Simulation summary

formula & space group & system & functional & remark & result & experiment \\
\hline
tetragonal Nb₄C₃ & I4/mmm & - & MACE-MPA-0 (machine-learned potential) & - & volume 12.6 Å³ per atom & - \\
Y6ZnGeN8 & P-42m & - & DFT-PBEsol & - & volume 16.2 Å³ per atom & - \\
monoclinic SrBi₂O₄ & C2/m & +2% strain along [001], no Poisson relaxation & r2SCAN+D3(BJ) & - & theoretical electronic band gap 3.14 eV & - \\
Mg3SrO4 & Cmmm & - & hybrid DFT (HSE06) & - & crystal density 4.119 g/cm^3; mean nearest-neighbour distance 2.182 Å; lattice parameter a 6.380 Å; unit-cell edge length b 8.983 Å; c 3.159 Å; average Mg-site bond length (6 nearest neighbors) 2.206 Å & - \\
titanite-type CaGe₂O₅ & C2/c & uniaxial [010] strain of -2% & DFT-PBEsol & - & static εr 12.1 & unstrained CaGe2O5 (phase not stated): static permittivity 10.9 (ceramic, at 10 GHz) \\
orthorhombic BaSr₂S₃ & Immm & - & DFT (LDA) & doubtful: it includes the strain energy of another functional's geometry & E_f -2.20 eV atom⁻¹ & - \\
trigonal Li₂LaS₃ & P3̄m1 & - & PET-OMat-S (machine-learned potential) & - & wavenumber of the lowest-lying optical phonon at the Brillouin zone centre (negative if imaginary) -67.88 cm^-1 & - \\
chalcopyrite AgInS2 & I-42d & -1% uniaxial strain along [100] & SevenNet-0 (machine-learned potential) & - & E(ε) − E(0) 0.181 meV/atom; uniaxial tensile stress (negative in compression) -0.226 GPa & - \\
orthorhombic Co₃Al₂Ge & Cmmm & keeping the Co₃Ga₂Ge lattice & vdW-DF2 & - & net magnetization 0.26 μ_B/atom & - \\
FrRb2I3 & P-3m1 & - & PET-MAD-S 1.6 (machine-learned potential) & - & volume 54.9 Å³ per atom & - \\
trigonal TiO₂ & P3̄m1 & - & r2SCAN+D3(BJ) & - & lattice parameter a 2.967 Å; c 4.529 Å; crystal density 3.841 g/cm^3; mean nearest-neighbour distance 1.961 Å; average distance between O and its 3 nearest neighbours 1.961 Å & TiO2 (rutile, P42/mnm): density 4.2 g/cm³ \\
trigonal InAl₅AsSb₅ & P3m1 & pressure: 3 GPa & PET-OMat-S+D3(BJ) (machine-learned potential) & without LO-TO splitting & top zone-centre optical mode 380 cm^-1 & - \\
monoclinic Mg₂Sc₂MoWO₈ & C2/m & - & HISS & not the ground state; doubtful & hole effective mass (harmonic mean over directions) 1.129 m0 & - \\
ScTaAg8 & P4/m & - & WC & - & E_f 0.02 eV atom⁻¹ & - \\
orthorhombic Mg₂TeO₅ & Cmcm & - & HSEsol & - & theoretical electronic band gap 4.41 eV & - \\
tetragonal CsRbGeCl₄ & I4mm & - & hybrid DFT (HSE06) & without LO-TO splitting & top zone-centre optical mode 210 cm^-1 & - \\
damiaoite (PtIn₂) & - & ε_biax = -1.2% in the (111) plane & DFT-PBEsol & without LO-TO splitting & top zone-centre optical mode 145 cm^-1 & - \\
rhombohedral Ca₃Al₂S₆ & R3 & - & DFT-PBEsol & - & E_f -1.54 eV atom⁻¹ & - \\
Ti2NbSb & Ama2 & - & SevenNet-0 (machine-learned potential) & - & K0 136 GPa & - \\
tetragonal AuMg₂GaO₄ & I4̄2m & - & DFT (r2SCAN) & - & theoretical electronic band gap 0.30 eV & - \\
trigonal ordered InSb₀.₅As₀.₅ & P3m1 & - & DFT (LDA) & - & theoretical electronic band gap 0.00 eV & InSb0.5As0.5 (alloy, zinc blende, F-43m): band gap 0.11 eV (film, 5 K, magneto-infrared transmission) \\
Na4BaBi2 & R-3m & - & PET-MAD-S 1.6 (machine-learned potential) & - & volume 33.2 Å³ per atom & - \\
ceria (CeO2) & Fm-3m & +1.5% uniaxial strain along [001] & HSE06+BSE & doubtful & Eb (lowest direct exciton) 0.434 eV; excitation energy of the lowest-lying bright excitonic state 3.180 eV; RI at 589 nm (incl. excitons) 2.755 & unstrained CeO2 (Fm-3m): refractive index 2.33 (mean index) \\
tetragonal LaAu₄ & I4/mmm & - & r2SCAN+SOC & - & volume 21.5 Å³ per atom & - \\
paramontroseite VO2 & Pnma & +2% biaxial strain in the (001) plane, other dimensions held & hybrid DFT (HSE06) & - & largest local magnetic moment (spin contribution) 0.904 μB; E(ε) − E(0) 10.21 meV/atom; half-trace of the in-plane stress tensor (compression negative) 7.647 GPa & - \\
rhombohedral BaRhCu₂ & R3m & - & DFT-PBEsol & without LO-TO splitting & top zone-centre optical mode 240 cm^-1 & - \\
trigonal TlCu₃O₂ & P3̄m1 & - & DFT-PBEsol & doubtful: it relaxed to a cell whose proportions differ from the given one's by over 8% & theoretical smallest valence-to-conduction band gap at the same k-point 0.692 eV & - \\
orthorhombic Hf₄NiZn & Cmmm & - & HISS & - & electronic DOS in a window of about ±0.2 eV centered on the Fermi energy 0.300 states/eV per atom & - \\
cubic NiGe & P2₁3 & keeping the RhGe lattice & DFT-PBEsol & doubtful: the average over energy may be far from the value at the Fermi level itself, and can even change the other way & electronic DOS in a window of about ±0.2 eV centered on the Fermi energy 0.504 states/eV per atom & - \\
monoclinic Au₂Ga₂S₃Se & C2 & - & DFT-PBEsol & - & theoretical electronic band gap 0.83 eV & - \\
rhombohedral BaTiO₃ & - & - & DFT (r2SCAN) & - & lattice parameter a 5.677 Å; c 6.981 Å; crystal density 5.962 g/cm^3; mean nearest-neighbour distance 2.067 Å; shortest Ba nearest-neighbour distance 2.781 Å; largest Ba–ligand distance in the first coordination shell 2.913 Å & a = 5.654, c = 6.954 Å (diffraction); BaTiO3 (P4mm): density 6.017 g/cm³ (theoretical (fully dense) density) \\
Cu2ZrP2 & P-3m1 & +1.5% uniaxial strain along [0001] & DFT (LDA) & without LO-TO splitting & top zone-centre optical mode 359 cm^-1 & - \\